DFT results

Hf4RhIn (P4/mmm) by HSE06 => volume 20.5 Å³ per atom
Zn2SiO4 (Fd-3m) by r²SCAN+D3(BJ)-ATM => static dielectric constant 11.2 [lab value: Zn2SiO4 (R-3): static permittivity 6.6 (polycrystal, millimetre-wave dielectric measurement)]
Sr2CuGa3 (Pmm2) by PBEsol => formation energy -0.38 eV per atom
LaAgCdSb2 (P3m1), +4.5% shear, axes [11-20] and [1-100] by rev-vdW-DF2 => theoretical smallest direct gap 0.439 eV
LaYTa2O8 (P2) by LDA => hole mass (harmonic mean over directions) 2.046 m_e
ZnNbPt2 (P4/mmm) by r2SCAN (remark: without LO-TO splitting) => highest zone-center phonon frequency 229 cm⁻¹
ScZr2MgN (P4/mmm) by rSCAN => density of states within about 0.2 eV of the Fermi level 0.444 states/eV per atom
PtSe2I6 (P-1) by r²SCANh => theoretical band gap 0.80 eV
InGa3PSb3 (P3m1) by LDA (remark: doubtful: it includes the strain energy of another functional's geometry) => formation energy -0.09 eV per atom
L10 TaIr by RPA@r²SCAN => formation energy -0.63 eV per atom
L12 ZrPt3 (Pm-3m) by r²SCAN+rVV10 => density of states within about 0.2 eV of the Fermi level 0.144 states/eV per atom
LaAgPt2In2 (Cccm) by PET-OMAD-S (machine-learned potential) => shear modulus (Hill average) 41.94 GPa, Young's modulus (Hill average) 112.0 GPa, Poisson's ratio (Hill average) 0.336, longitudinal speed of sound in a polycrystal 3.839 km/s, transverse speed of sound in a polycrystal 1.910 km/s, elastic Debye temperature 231.8 K
L12 Ni3In, uniaxially strained by +2% along [110], zero transverse strain by r2SCAN => net magnetic moment 0.24 μB per atom
KLi2F3 (Immm) by SevenNet-l3i5 (machine-learned potential) => formation energy -2.90 eV per atom
V6Cu3Ag (Amm2) by N12 => density of states within about 0.4 eV of the Fermi level 0.847 states/eV per atom, energy of mixing from V3Ag2 and V3Cu2 in the I4/mmm structure 28.76 meV/atom
RhCu5 (Cmmm), +5.4% shear, axes [100] and [001] by HSE06 => density of states within about 0.2 eV of the Fermi level 0.261 states/eV per atom, energy relative to the unstrained cell 7.096 meV/atom, shear stress 3.623 GPa
La2TiO5 (Cmcm) by r2SCAN => density 5.109 g/cm³, mean distance to the nearest neighbour 2.065 Å, lattice constant a 4.140 Å, lattice constant b 11.86 Å, lattice constant c 10.74 Å, mean distance from the La site to its 6 nearest neighbours 2.410 Å [lab value: La2TiO5 (Pnma): density 5500 kg/m³]
GeSi7C2 (R3m), -2% biaxial strain in the (0001) plane by PBEsol => lattice constant a 3.472 Å, lattice constant c 45.21 Å, density 3.095 g/cm³, mean distance to the nearest neighbour 2.108 Å, shortest distance from Si to its first shell of neighbours 1.892 Å, longest distance from Si to its first shell of neighbours 2.343 Å
Be3Zn3SeTe5 (P3m1) by PBEsol => elastic constant C13 28.26 GPa, elastic constant C33 126.3 GPa, elastic constant C44 25.20 GPa, Poisson's ratio (Hill average) 0.269, longitudinal speed of sound in a polycrystal 4.251 km/s, transverse speed of sound in a polycrystal 2.389 km/s
Ca2Pd (I4/mcm) by r2SCAN => density of states within about 0.2 eV of the Fermi level 0.543 states/eV per atom, Drude plasma energy (mean over directions) 3.485 eV, Drude plasma energy (in the basal plane) 3.144 eV, Drude plasma energy (along c) 4.082 eV, resistivity times mean free path, ρλ (mean over directions) 21.13 10⁻¹⁶ Ω m², resistivity times mean free path, ρλ (in the basal plane) 24.88 10⁻¹⁶ Ω m²
L12 HfPt3 (Pm-3m) by r²SCAN+rVV10 => density of states within about 0.2 eV of the Fermi level 0.053 states/eV per atom
TaNbTiSnS8 (P-1) by r²SCAN+D3(BJ) => density of states within about 0.4 eV of the Fermi level 0.417 states/eV per atom, highest zone-centre vibration of the computed cell 354.8 cm⁻¹
WMoNiAl (F-43m) by EAM (force field) => lowest optical phonon at the zone centre (negative if imaginary) 170.4 cm⁻¹
TaRu3 (P63/mmc) by r²SCAN+rVV10 => density of states within about 0.2 eV of the Fermi level 1.175 states/eV per atom